DFT results

With rigid-ion Morse (force field), we obtain for the (100) surface plane of MgZnO2 [Cmmm, No. 65] (7.9 Å thick) a specific surface energy of 2.9 J/m^2.

With PBEsol, we obtain for the (010) surface of PtPdSi2 [Pmn21] (11.1 Å film) a WF of 4.9 eV.

Calculations on the (110) surface plane of niobium(III) nitride [I4_1md, No. 109] (7.1 Å thick) with PBE (remark: doubtful: it includes the strain energy of another functional's geometry) yield a specific surface energy of 2.7 J/m^2.

Calculations on a neutral phosphorus antisite on the aluminum site (next to 1 As and 3 P) in Al2PAs [R3m, No. 160] (28 atoms per supercell) with PBEsol yield an average outward movement of the atoms coordinating the defect site of 0.041 angstrom and a largest displacement of a host atom of 0.070 angstrom.

Calculations on an isolated sheet of Ga2SeS [P3m1, No. 156] (number of layers: 3) with HSE06@PBE (remark: doubtful) yield an electron affinity of 4.2 eV.

Calculations on the (001) surface plane of fcc elemental magnesium (11.3 Å thick) with PBE yield an average nearest-neighbor distance ⟨d_NN⟩ of 3.147 angstrom, a film thickness (nucleus to nucleus) of 8.772 angstrom and a closest atom–atom distance of 3.144 angstrom.

Calculations on Mg2HgZn2Te5 [R3m, No. 160] with RPBE yield a harmonic average of the effective mass of holes over crystal directions of 0.260 mₑ.

Calculations on aurous iodide [P4_2/ncm, No. 138] (at a (001) biaxial strain of +3%) with r²SCAN+D4 yield a calculated largest energy gap near the Fermi level of 1.956 eV and a calculated electronic gap between occupied and empty levels of 1.956 eV.

With r2SCAN, we obtain for Sb substituting for Se in SnSSe [P3m1] (under -1.2% of biaxial strain in the (0001) plane, 1 in 9) (remark: doubtful) a net spin magnetisation per cell of 0.500 μ_B and a largest atomic spin magnetic moment of 0.110 μ_B.

With LDA, we obtain for the (100) surface plane of NaZn2Ga2 [I4/mmm, No. 139] (4.0 Å thick) a mean density of states in a window of roughly ±0.2 eV centred on E_F of 0.429 states/eV per atom.

In the lab, undoped Se (hexagonal selenium, P3121) shows a band gap of 1.8 eV (quoted experimental value). With revPBE+D3(BJ), we obtain for a substitutional sulfur dopant in elemental selenium [P3_121, No. 152] (1 of 27 replaced) a calculated largest energy gap near the Fermi level of 0.493 eV and a calculated electronic gap between occupied and empty levels of 0.493 eV.

With LDA, we obtain for the (11-20) surface plane of ZnSiSb2 [P3m1, No. 156] (4.3 Å thick) a specific surface energy of 0.5 J/m^2.